Calculated properties

Formula  Space group  System  Theory  Remark  Result  observed
Au3Cd4  Immm  -  DFT (PBEsol)  -  DOS near E_F (about ±0.2 eV) 0.261 states/eV per atom  -
Sc2GaSb  Cmcm  -2.4% uniaxial strain along [001]  DFT (PBEsol)  -  computed bandgap energy 0.0 eV  -
TlNiInF6  P312  -  DFT (PBEsol)  -  frequency of the lowest Γ-point optical mode (negative values denote imaginary frequencies) 52.71 cm⁻¹  -
FrAgSnCl2F4  C2  +0.8% biaxial strain in the (001) plane  DFT (r2SCAN)  -  atomic volume 26 Å³ per atom  -
BaAg2GeS4  I222  -  hybrid DFT (HSE06)  -  atomic volume 24 Å³ per atom  BaAg2GeS4 (I-42m): volume 23.36 Å³/atom (diffraction)
SiGe  P-4m2  +0.5% biaxial strain in the (100) plane  DFT (PBEsol)  -  atomic volume 22 Å³ per atom  -
Sn3S2Te  P-3m1  on the lattice of Pb3S2Te  optB88-vdW  doubtful: the gap is so narrow that the bands may be crossed or inverted  computed bandgap energy 0.1 eV  -
bismuth oxyselenide  I4/mmm  +1.5% uniaxial strain along [100]  DFT (PBEsol)  -  strain energy E_s 1.504 meV per atom; uniaxial stress σ (positive in tension) 1.803 GPa  -